Simulation summary

KYAl8 (C2/m) by LDA → atomic volume 20.3 Å3/atom
rhombohedral SnGe₅N₈ (R3̄m, No. 166) by PET-OMat-S (machine-learned potential) → E_form 0.08 eV atom⁻¹
rhombohedral Al₂O₃ (R3m, No. 160), under biaxial strain of -1% in the (0001) plane by PBE → atomic volume 9.2 Å3/atom [lab value: unstrained Al2O3 (R-3c): volume = 8.48 Å³/atom (diffraction)]
monoclinic Pb₃Hg₂S₅ (C2/m, No. 12) by MACE-MPA-0 (machine-learned potential) → E_form -0.30 eV atom⁻¹
orthorhombic RuTaO₄ (Cmmm, No. 65) by LAK → density of states N(E) averaged over approximately EF ± 0.2 eV 0.501 states/eV per atom
orthorhombic Be₂Pd₃ (Fmmm, No. 69) by rVV10 (remark: doubtful: it includes the strain energy of another functional's geometry) → E_form -0.49 eV atom⁻¹
orthorhombic BaY₂FeO₅ (Immm, No. 71) by SevenNet-0 (machine-learned potential) (remark: without LO-TO splitting) → highest optical phonon frequency at Γ 693 cm^-1
Cu by PBEsol → density of states N(E) averaged over approximately EF ± 0.2 eV 0.299 states/eV per atom, Fermi-surface average of vF 10.85 10⁵ m/s, isotropic shear modulus μ (Hill approximation) 60.63 GPa, Young's modulus (Voigt–Reuss–Hill average) 162.5 GPa, single-crystal elastic constant C11 212.1 GPa, single-crystal elastic constant C12 148.6 GPa [lab value: shear modulus = 45 GPa (fcc), Young's modulus = 123 GPa (approximate value), C11 = 166.1 GPa (fcc, single crystal, 298 K, adiabatic), C12 = 121 GPa (single crystal, 300 K)]
orthorhombic W₃MoSe₈ (Imm2, No. 44) by PBE (remark: doubtful) → CBM effective mass 0.48 mₑ
rhombohedral AlIn₃O₆ (R3, No. 146), under biaxial strain of -2.4% in the (112̄0) plane by PBE → atomic volume 11.6 Å3/atom
cubic Ge₃N₄ (I4̄3d, No. 220) by PBE (remark: without LO-TO splitting) → highest optical phonon frequency at Γ 808 cm^-1 [lab value: Ge3N4 (Fd-3m): highest zone-centre phonon = 856 cm⁻¹ (powder, Raman spectroscopy)]
LaMnCo (Imma) by PET-OMat-S (machine-learned potential) → E_form 0.04 eV atom⁻¹
InN, uniaxial strain ∥ [0001]: +1.5% by vdW-DF-cx → energy difference ΔE with respect to the unstrained lattice 1.794 meV per atom, σ (uniaxial, tension positive) 2.429 GPa
orthorhombic TaMo₅ (Cmmm, No. 65), under biaxial strain of +2% in the (001) plane by RPBE (remark: doubtful: the average over energy may be far from the value at the Fermi level itself, and can even change the other way) → density of states N(E) averaged over approximately EF ± 0.2 eV 0.551 states/eV per atom
orthorhombic Mg₂La (Cmcm, No. 63) by r2SCAN → a-axis lattice constant 3.342 Å, b lattice parameter 17.96 Å, cell length c 5.662 Å, D_calc 3.666 g cm⁻³, nearest-neighbor distance averaged over all atoms 3.319 Å, shortest distance between magnesium and a neighbouring atom 3.308 Å [lab value: Mg2La (Fd-3m): density = 3.677 g/cm³]
low quartz (SiO₂), under biaxial strain of -1.5% in the (112̄0) plane by PBE+D3(BJ) → energy difference ΔE with respect to the unstrained lattice 1.956 meV per atom, average in-plane stress (σxx + σyy)/2 (tensile > 0) -1.709 GPa
trigonal Pb₃Se₂Te (P3̄m1, No. 164) by HSE06 → theoretical smallest direct gap 0.985 eV
GdLaBr₆, isolated sheet by LDA → maximum local spin moment 6.904 Bohr magnetons
AgCu3Ni2Sn2 (R3m) by MACE-MPA-0 (machine-learned potential) → atomic volume 14.8 Å3/atom
Fe4RhCo3 (P4/mmm), -2.4% biaxial strain in the (001) plane by PBEsol → a-axis lattice constant 3.917 Å, cell length c 5.930 Å, D_calc 9.181 g cm⁻³, nearest-neighbor distance averaged over all atoms 2.437 Å, minimum first-shell distance around Co 2.417 Å, d_max from Co to its first coordination shell 2.497 Å
trigonal Al₃PAs₂ (P3m1, No. 156) by r2SCAN → E_form -0.66 eV atom⁻¹
InAlO3 (R32), +2.25% uniaxial strain along [0001], other dimensions held by PBEsol → static dielectric constant ε0 13.6
trigonal InAlAs₂ (P3̄m1, No. 164), fixed GaAlAs₂ cell by optB88-vdW → frequency of the lowest Γ-point optical mode (negative values denote imaginary frequencies) 96.81 cm^-1
tetragonal CdZnTe₂ (P4̄m2, No. 115) by PBEsol → frequency of the lowest Γ-point optical mode (negative values denote imaginary frequencies) 44.64 cm^-1
monoclinic Ru₂PtNi (P2/m, No. 10) by PBE → density of states N(E) averaged over approximately EF ± 0.2 eV 1.541 states/eV per atom, Fermi-surface average of vF 3.012 10⁵ m/s
hexagonal V₃Mn₃Sn₂ (P6̄m2, No. 187), under biaxial strain of +1.6% in the (0001) plane by RPBE → theoretical energy band gap 0.00 eV
monoclinic Mo₄SSe₇ (Pm, No. 6) by r2SCAN+D3(BJ) → theoretical energy band gap 0.94 eV
hexagonal Cr₃Mn₃Ir₂ (P6̄m2, No. 187) by LDA → density of states N(E) averaged over approximately EF ± 0.2 eV 1.189 states/eV per atom
beta-Si3N4 (P63/m) by r2SCAN+D3(BJ) → theoretical smallest direct gap 5.248 eV [lab value: Si3N4 (cubic spinel, Fd-3m): band gap = 4.8 eV (powder, soft X-ray absorption and emission spectroscopy)]
hexagonal NbMoN₂ (P6̄m2, No. 187) by PBEsol → frequency of the lowest Γ-point optical mode (negative values denote imaginary frequencies) 185.5 cm^-1
cubic InPt₂ (Fd3̄m, No. 227) by PBE → density of states N(E) averaged over approximately EF ± 0.2 eV 0.788 states/eV per atom, isotropic shear modulus μ (Hill approximation) 29.50 GPa, Young's modulus (Voigt–Reuss–Hill average) 83.01 GPa, single-crystal elastic constant C11 166.7 GPa, single-crystal elastic constant C12 139.8 GPa, single-crystal elastic constant C44 49.52 GPa
hexagonal MoN (P6₃/mmc, No. 194) by SCAN → density of states N(E) averaged over approximately EF ± 0.2 eV 0.343 states/eV per atom